Within HSE06@PBE, an ultrathin sheet of β-tellurium dioxide (Pbca, orthorhombic) (1L) is found to have an EA of 3.1 eV.
The (10-10) surface of wurtzite GaAs (P63mc) (13.8 Å film) was studied in HSE06@PBE, where its EA equals 3.6 eV. Measurements on GaAs (cubic, F-43m) find an electron affinity of 4.07 eV.
Within HSE06@PBE, an ultrathin sheet of ordered W0.5Mo0.5O2 (Cm, monoclinic) (2L) is found to have an EA of 5.0 eV.
A (100) thin film of Y2Sc3N5 (thickness ≈ 10 Å, indexed as {211} in the underlying cubic cell) was studied in PBEsol, where its EA equals 2.8 eV.
A sheet of HfSe2 (P63/mmc) (2 layers) was studied in PBE, where its EA equals 5.6 eV.
An ultrathin sheet of tungsten disulfide (P63/mmc, hexagonal) (5L) was studied in RPBE, where its EA equals 3.8 eV. In the lab, WS2 (R3m) shows an electron affinity of 3.62 eV (film, 1 layer, inverse photoemission with UPS).
A (110)-oriented surface of ZB indium phosphide (12.5 Å thick film) was studied in PBEsol+D3(BJ), where its EA equals 4.1 eV. Measurements on it find an electron affinity of 4.38 eV (single crystal, (110) face, photoelectric threshold minus gap).
A (110) thin film of aluminum arsenide (t ≈ 8 Å, outermost As atoms replaced with Sb) was studied in PBEsol, where its EA equals 4.3 eV.
A (110) film of MgZnO2 (about 8 Å thick ({100} on the underlying cubic axes), with Ge for the outermost Zn) was studied in LDA, where its EA equals 2.3 eV.
Within HSE06@PBE, the (11-20) surface of GeSnSSe (R3m) (6.0 Å film) is found to have an EA of 3.9 eV.
Within PBE+D3, a (010)-oriented surface of lanthanum borate (Pnma, orthorhombic) (10.2 Å thick film) is found to have an EA of 2.3 eV.
Within HSEsol, a sheet of MoS2 is found to have an EA of 4.2 eV.
A (110) thin film of cadmium telluride (t ≈ 9 Å, outermost Te atoms replaced with S) was studied in PBEsol, where its EA equals 4.5 eV.
A (110)-oriented surface of stishovite (silica) (11.9 Å thick film) was studied in HSE06@PBE, where its EA equals 3.5 eV. In the lab, SiO2 (phase not stated) shows an electron affinity of 0.9 eV.
Within r2SCAN, a (100)-oriented surface of alpha-potassium bifluoride (I4/mcm, tetragonal) (14.0 Å thick film) is found to have an EA of 0.8 eV.
Within WC, a (100)-oriented surface of ordered GaAs0.2Sb0.8 (Imm2, orthorhombic) (6.5 Å thick film) is found to have an EA of 4.4 eV.
A (11-20)-oriented surface of Cs2HF (R-3m, rhombohedral) (6.6 Å thick film) was studied in PBEsol+D3(BJ), where its EA equals 0.8 eV.
Within rev-vdW-DF2, the (100) surface of Ge4Si (C2/m) (11.5 Å film, hydrogen-capped) is found to have an EA of 3.4 eV.
A (11-20)-oriented surface of AgBiAsI (R3m, rhombohedral) (10.4 Å thick film) was studied in PBEsol (remark: doubtful: the cells may differ in a second way, such as a distortion that only some of them made, so their differences needn't come from the stated change), where its EA equals 4.4 eV.
Within AM05, a neutral sulfur-on-selenium antisite defect in a sheet of ordered GaSe0.5S0.5 (supercell of 48 atoms) is found to have an EA of 3.5 eV.
Within PBE, the (010) surface of Ge2N2O (Cmc21) (5.8 Å film) is found to have an EA of 4.9 eV.
An ultrathin sheet of 3R-MoSSe (R3m, rhombohedral) (2L) was studied in rev-vdW-DF2 (remark: doubtful), where its EA equals 3.8 eV.
Within PBE+D4, a (110)-oriented surface of zinc-blende gallium phosphide (11.5 Å thick film) is found to have an EA of 4.2 eV. In experiments on the (110) surface of GaP (F-43m), the electron affinity is 3.74 eV ((110) face, photoemission ionisation energy less the band gap).
Within rev-vdW-DF2, a sheet of W2Se3S (Cm) (1 layer) is found to have an EA of 3.8 eV.